First-principles data

Calculations on RuIr3O8 (R-3) with MACE-MPA-0 (machine-learned potential) (remark: without LO-TO splitting) yield a highest Γ-point phonon frequency of 558 1/cm. Experimentally, GeO2 (hexagonal, P3121) has a formation enthalpy of -132.6 kcal/mol, or -1.917 eV/atom. With MACE-MPA-0 (machine-learned potential), we obtain for germanium oxide (C2/c) an enthalpy of formation of -1.77 eV atom⁻¹. Calculations on ordered Ga1.5Al0.5O3 (Cm) (+1.2% axial strain in the [100] direction) with DFT-PBEsol yield a me* of 0.27 m_0. With r²SCAN+rVV10, we obtain for Ge4SSe2Te (Cm) a hole effective mass (harmonic mean over directions) of 0.883 m_0 and an energy difference ΔE with respect to the Pm arrangement having 44% dissimilar-atom pairs of 0.705 meV atom⁻¹. Experiment gives WO3 (P4/ncc) at ambient pressure a volume of 13.74 Å³/atom (diffraction). With DFT (r2SCAN), we obtain for tungstic oxide (P4/ncc) (under 8 GPa pressure) a mean atomic volume of 12.6 Å^3/atom. Calculations on In3Al2As5 (Cm) with DFT (LDA) (remark: doubtful: the gap is so narrow that the bands may be inverted) yield a me* of 0.03 m_0. Experiment gives ZnS (phase not stated) a hole mass of 0.59 m_e. With RPBE+D3, we obtain for 8H-zinc(II) sulfide a hole effective mass (harmonic mean over directions) of 0.419 m_0. Calculations on InGaAl2P4 (P3m1) (+3% biaxial strain in the (0001) plane) with PET-OMat-S (machine-learned potential) (remark: without LO-TO splitting) yield a highest Γ-point phonon frequency of 420 1/cm. Calculations on TiWN2 (Pmm2) with DFT (r2SCAN) yield a polycrystalline shear modulus in the Voigt-Reuss-Hill approximation of 258.9 GPa, a Hill-averaged Young's modulus of 622.5 GPa, a Poisson's ratio (Voigt–Reuss–Hill average) of 0.202, a longitudinal wave velocity of the polycrystalline aggregate of 7.972 km/s, a polycrystalline transverse sound velocity of 4.872 km/s and a Debye temperature derived from elastic moduli of 746.3 K. Calculations on ordered GaSb0.5As0.5 (P3m1) with DFT-PBEsol yield a mean atomic volume of 25.6 Å^3/atom. As measured, K1.5Na0.5CrO4 (hexagonal, P-3m1) at ambient pressure has a density of 2.767 g/cm³. As measured, K1.5Na0.5CrO4 (P-3m1) at ambient pressure has a = 5.857, c = 7.521 Å (X-ray diffraction). With DFT (r2SCAN), we obtain for trigonal K1.5Na0.5CrO4 (under 1.5 GPa pressure) a cell length a of 5.739 Å, a unit-cell parameter c of 7.410 Å, a density of 2.925 g/cm³, a mean nearest-neighbour (NN) spacing of 1.911 Å, a minimum first-shell distance around Na of 2.300 Å and a longest Na–X distance (X = first-shell neighbor) of 2.300 Å. With DFT-PBEsol, we obtain for SnSi5C6 (P3m1) (-1.5% axial strain in the [0001] direction) a mean atomic volume of 11.1 Å^3/atom. Calculations on MnCoPt3Ni3 (P-4m2) with PET-OMat-S (machine-learned potential) yield an elastic tensor component C44 of 109.3 GPa. With DFT (r2SCAN), we obtain for Cs5LiS6 (Amm2) (remark: doubtful: it includes the strain energy of another functional's geometry) an enthalpy of formation of -1.05 eV atom⁻¹. Calculations on a sheet of GeSb2Se2Te2 (+1.5% biaxial strain in its plane) with DFT-PBEsol (remark: doubtful) yield an ionisation energy of 5.83 eV. Calculations on ordered In0.5Ga0.5As0.5Sb0.5 (R3m) with PET-OMat-S (machine-learned potential) yield a mean atomic volume of 30.2 Å^3/atom. With EAM (force field), we obtain for Fe2Co2PdNi (Cm) a bulk modulus K of 155 GPa. With DFT-PBE, we obtain for Sn5Ga3 (R-3m) a density of states at the Fermi level of 0.432 states/eV per atom. With DFT-PBE, we obtain for SrHfO3 (Imma) (-3% biaxial strain in the (001) plane) a me* of 0.58 m_0. Calculations on magnesium indium selenide (R-3m) with PBE+D2 (remark: doubtful: it includes the strain energy of another functional's geometry) yield an energy difference ΔE with respect to the I-42d phase of -23.67 meV atom⁻¹. Measurements on HfN (Fm-3m) find a bulk modulus of 260 GPa. Calculations on hafnium mononitride (P63/mmc) with SevenNet-0 (machine-learned potential) yield a bulk modulus K of 273 GPa. Calculations on ZrSSe (C2/m) with PET-OMat-S+D3(BJ) (machine-learned potential) (remark: without LO-TO splitting) yield a highest Γ-point phonon frequency of 314 1/cm. Measurements on Li2AgAl (F-43m) find a volume of 16.00 Å³/atom (diffraction). Calculations on Li2AgAl (Fm-3m) with DFT-PBE yield a mean atomic volume of 15.5 Å^3/atom. With DFT-PBE, we obtain for ordered YSc1.5In0.5N3 (Cm) a calculated bandgap of 0.65 eV.